Simulation summary

Compound; Symmetry; Case; expt.; Theory; Remark; Result
cubic Sc-Ag-Cu-Sn compound ScAgCuSn; F-43m, cubic; -; -; vdW-DF-cx; -; "density of states within about 0.2 eV of the Fermi level 0.329 states/eV per atom; mean Fermi velocity 7.422 10⁵ m/s"
hexagonal TaPdSi (tantalum palladium silicide); P-62m, hexagonal; fixed ZrPdSi cell; -; PBEsol; -; density of states within about 0.2 eV of the Fermi level 0.838 states/eV per atom
AgF; P63/mmc; +2.4% biaxial strain in the (0001) plane; unstrained AgF (Fm-3m): band gap = 2.8 eV; LAK; -; calculated band gap 0.37 eV
rhombohedral Mg-Hf compound Mg3Hf2; R-3m, rhombohedral; -; -; r2SCAN; -; formation energy 0.03 eV per atom
tetragonal WS3 (tungsten sulfide); P4/ncc, tetragonal; -; -; HSE06; doubtful: it relaxed to a cell whose proportions differ from the given one's by over 8%; formation energy -0.34 eV per atom
Zr4NiCu; Cmmm; -; -; PBEsol; -; formation energy -0.20 eV per atom
monoclinic Bi4As2Se3S; Cm, monoclinic; -; -; PBEsol+SOC; doubtful: it includes the strain energy of another functional's geometry; energy of mixing from Bi2AsS2 and Bi2AsSe2 in the C2/m structure 1.219 meV/atom
cubic Mg2FeH6 (magnesium iron hydride); Fm-3m, cubic; at a pressure of 20 GPa; -; PET-OMAD-S (machine-learned potential); -; "shear modulus (Hill average) 101.8 GPa; Young's modulus (Hill average) 247.9 GPa; elastic constant C11 297.5 GPa; elastic constant C12 70.51 GPa; elastic constant C44 94.66 GPa; Poisson's ratio (Hill average) 0.217"
tetragonal Y2TiMoO8 (yttrium titanium molybdenum oxide); I-4, tetragonal; -; -; PBEsol; -; calculated smallest direct gap 2.511 eV
orthorhombic Ir-Cu-In compound IrCuIn2; Pmmm, orthorhombic; -; -; PET-MAD-S 1.6 (machine-learned potential); -; "shear modulus (Hill average) 45.57 GPa; Young's modulus (Hill average) 122.7 GPa; Poisson's ratio (Hill average) 0.346; longitudinal speed of sound in a polycrystal 3.992 km/s; transverse speed of sound in a polycrystal 1.938 km/s; elastic Debye temperature 254.1 K"
Zr3AlCN; P-3m1; -; -; PBEsol; -; formation energy -1.12 eV per atom
rhombohedral MgGe2 (magnesium germanide); R-3m, rhombohedral; -; -; PBEsol; -; bulk modulus 56 GPa
tetragonal Ag-Pt compound AgPt; P4/nmm, tetragonal; -; -; SOGGA; -; volume 15.5 Å³ per atom
tetragonal ScSbSe; P4/nmm, tetragonal; -; -; PBEsol; -; "density of states within about 0.2 eV of the Fermi level 0.396 states/eV per atom; shear modulus (Hill average) 41.03 GPa; Young's modulus (Hill average) 100.8 GPa; elastic constant C11 137.4 GPa; elastic constant C12 49.12 GPa; elastic constant C13 18.74 GPa"
monoclinic InAl2As2Sb; Pm, monoclinic; -; -; r2SCAN0; -; calculated smallest direct gap 1.787 eV
tetragonal ordered Sn0.5Ge3.5C; I-4m2, tetragonal; +2% equibiaxial strain in (100), other strain components zero; -; PBEsol; -; "energy relative to the unstrained cell 9.301 meV/atom; mean in-plane stress, positive in tension 3.660 GPa"
Y2ZrTaAs2; Immm; -; -; r2SCAN; -; "density 7.795 g/cm³; mean distance to the nearest neighbour 2.872 Å; mean distance from Zr to its 8 nearest neighbours 2.871 Å; mean distance from Ta to its 8 nearest neighbours 2.839 Å"
half-Heusler HfPtGe; F-43m; +2.4% uniaxial strain along [001]; -; optB88-vdW; without LO-TO splitting; highest zone-center phonon frequency 181 cm⁻¹
trigonal SrCd2H6 (strontium cadmium hydride); P-31m, trigonal; -; -; PET-OMat-S+D3(BJ) (machine-learned potential); -; bulk modulus 38 GPa
rhombohedral SrBi2O4 (strontium bismuth oxide); R-3m, rhombohedral; -; -; r2SCAN+D3(BJ); -; lowest optical phonon at the zone centre (negative if imaginary) 43.38 cm⁻¹
rhombohedral KYSSe; R3m, rhombohedral; -; -; PBEsol; -; formation energy -1.85 eV per atom
tetragonal BeZnS2 (beryllium zinc sulfide); P-4m2, tetragonal; under biaxial strain of +3% in the (001) plane; -; WC; -; calculated band gap 2.97 eV
trigonal ordered Sn0.125Si0.375Ge0.5; P3m1, trigonal; -; -; PBEsol; without LO-TO splitting; highest zone-center phonon frequency 447 cm⁻¹
La2W4SiGe3C2; I4mm; +1.6% uniaxial strain along [110]; -; r2SCAN; -; calculated band gap 0.00 eV
MgTe; Fm-3m; +4.5% biaxial strain in the (111) plane, other dimensions held; unstrained MgTe (F-43m): band gap = 3.6 eV; PBEsol; doubtful: the gap is so narrow that the bands may be crossed or inverted; calculated smallest direct gap 1.429 eV
MnRhSb; F-43m; -; -; PBEsol+DMFT; -; "largest lasting moment of a d shell in the paramagnet 3.800 μB; largest instantaneous moment of a d shell 3.923 μB"
tetragonal Pt5SnP (platinum tin phosphide); P4/mmm, tetragonal; -; -; SCAN; -; volume 15.4 Å³ per atom
tetragonal Sc-Au-Pt compound Sc3Au2Pt; P4/mmm, tetragonal; -; -; PBEsol; -; "resistivity times mean free path, ρλ (in the basal plane) 8.370 10⁻¹⁶ Ω m²; resistivity times mean free path, ρλ (along c) 14.29 10⁻¹⁶ Ω m²; Poisson's ratio (Hill average) 0.370; longitudinal speed of sound in a polycrystal 4.015 km/s; transverse speed of sound in a polycrystal 1.821 km/s; elastic Debye temperature 231.8 K"
tetragonal SnTiGe2Te2; P4mm, tetragonal; -1.2% axial strain in the [001] direction; -; PBEsol; -; "density of states within about 0.2 eV of the Fermi level 0.440 states/eV per atom; energy relative to the unstrained cell 0.871 meV/atom; uniaxial stress, positive in tension -1.075 GPa"
triclinic Te2O2I7Br; P1, triclinic; -; -; r2SCAN+rVV10; doubtful; hole mass (harmonic mean over directions) 0.769 m_e
cubic SiC2N4; Pn-3m, cubic; -; -; r2SCAN+SOC; -; volume 20.9 Å³ per atom
orthorhombic MgCuZn3O5 (magnesium copper zinc oxide); Imm2, orthorhombic; -; -; HSE06; -; largest spin moment on one atom 0.812 μB